{"formula": "Ba5Ta4O15", "sg": "#164", "xc": "PBE", "formation energy [eV/atom]": -3.02}
{"formula": "δ-molybdenum mononitride", "sg": "#186", "xc": "r2SCAN+D3", "spin moment of Mo [μB]": 0.00}
{"formula": "BeI2", "sg": "I41/acd", "xc": "BLYP", "remark": "it relaxed far from the starting structure", "formation energy [eV/atom]": -0.65, "experimental value": "BeI2 (phase not stated): formation enthalpy -192.5 kJ/mol, or -0.665 eV/atom (298.15 K)"}
{"formula": "matlockite-type lead bromofluoride", "xc": "PBEsol", "elastic constant C33 [GPa]": 45.4, "elastic constant C44 [GPa]": 20.8, "elastic constant C66 [GPa]": 31.2}
{"formula": "yttrium orthoaluminate", "sg": "#62", "xc": "PBE0", "elastic constant C33 [GPa]": 389, "elastic constant C44 [GPa]": 146, "elastic constant C66 [GPa]": 171}
{"formula": "Na2CdGe2S6", "sg": "#9", "xc": "LAK", "lattice constant a [Å]": 7.314, "lattice constant b [Å]": 12.757, "lattice constant c [Å]": 11.756, "cell angle β [degrees]": 97.91}
{"formula": "Ti4Ni2O", "sg": "Fd-3m", "xc": "AM05", "spin moment of Ti [μB]": 0.00, "spin moment of Ni [μB]": 0.00}
{"formula": "cadmium thiogallate (CdGa2S4)", "xc": "revPBE+D3", "lattice constant a [Å]": 5.488, "lattice constant c [Å]": 10.140, "experimental value": "a = 5.577, c = 10.08 Å (defect chalcopyrite, 298 K)"}
{"formula": "monoclinic cerium orthophosphate", "xc": "BLYP", "net magnetic moment [μB/atom]": 0.17}
{"formula": "chalcopyrite-type ZGP", "xc": "revTPSS", "remark": "without LO-TO splitting", "highest zone-center phonon frequency [cm-1]": 388, "experimental value": "highest zone-centre phonon 399 cm⁻¹ (optical phonon spectroscopy)"}
{"formula": "Y2Fe14B", "sg": "#136", "xc": "HSEsol", "formation energy [eV/atom]": -0.05}
{"formula": "tricobalt tetraoxide", "sg": "#227", "xc": "HSEsol", "highest phonon at Γ with LO-TO splitting [cm⁻¹]": 761}
{"formula": "CsYTe3O8", "sg": "R-3", "case": "on the r2SCAN structure", "xc": "QSGW with the vertex", "calculated least direct gap [eV]": 6.13}
{"formula": "CeRu2Si2", "sg": "#139", "xc": "B3LYP", "net magnetic moment [μB/atom]": 0.20}
{"formula": "Cu2CoSnS4", "sg": "I-42m", "xc": "revPBE", "lattice constant a [Å]": 5.460, "lattice constant c [Å]": 10.855, "experimental value": "a = 5.396, c = 10.789 Å (X-ray powder diffraction)"}
{"formula": "NaCl-type barium telluride", "xc": "rev-vdW-DF2", "formation energy [eV/atom]": -1.84, "experimental value": "formation enthalpy -269.6 kJ/mol"}
{"formula": "MnP-type nickel monosilicide", "sg": "#62", "xc": "r2SCAN0", "elastic constant C33 [GPa]": 270, "elastic constant C44 [GPa]": 144, "elastic constant C66 [GPa]": 158}
{"formula": "BaAl4Se7", "sg": "Pc", "xc": "B3LYP", "volume [Å³/atom]": 28.6, "experimental value": "volume 25.32 Å³/atom (93 K, diffraction)"}
{"formula": "GdAgGe", "sg": "#189", "xc": "B3LYP", "remark": "in its own antiferromagnetic order", "net magnetic moment [μB/atom]": 0.00}
{"formula": "cubic Laves phase GdRh2", "xc": "optB88-vdW", "net magnetic moment [μB/atom]": 2.32, "experimental value": "saturation moment per atom 2.343 μB (magnetisation in fields up to 50 kOe)"}
{"formula": "tin selenohypodiphosphate", "sg": "#14", "xc": "revPBE+D3", "lattice constant a [Å]": 6.726, "lattice constant b [Å]": 7.522, "lattice constant c [Å]": 11.455, "cell angle β [degrees]": 124.41, "experimental value": "a = 6.808, b = 7.682, c = 11.667 Å (single crystal, 293 K, single-crystal X-ray diffraction, on the paper's own axes)"}
{"formula": "TmAu3", "sg": "#59", "xc": "PET-OMat (a learned potential that was trained on PBE), at its own relaxed structure and not DFT's", "volume [Å³/atom]": 19.6, "experimental value": "volume 18.83 Å³/atom (diffraction)"}
{"formula": "GaMo4S8", "sg": "#216", "xc": "r2SCAN+D4", "lattice constant a [Å]": 9.749, "experimental value": "a = 9.73 Å (single crystal, X-ray diffraction)"}
{"formula": "cubic Laves phase ZrZn2", "xc": "rVV10", "net magnetic moment [μB/atom]": 0.27, "experimental value": "saturation moment per atom 0.04 μB (0 K, sample A)"}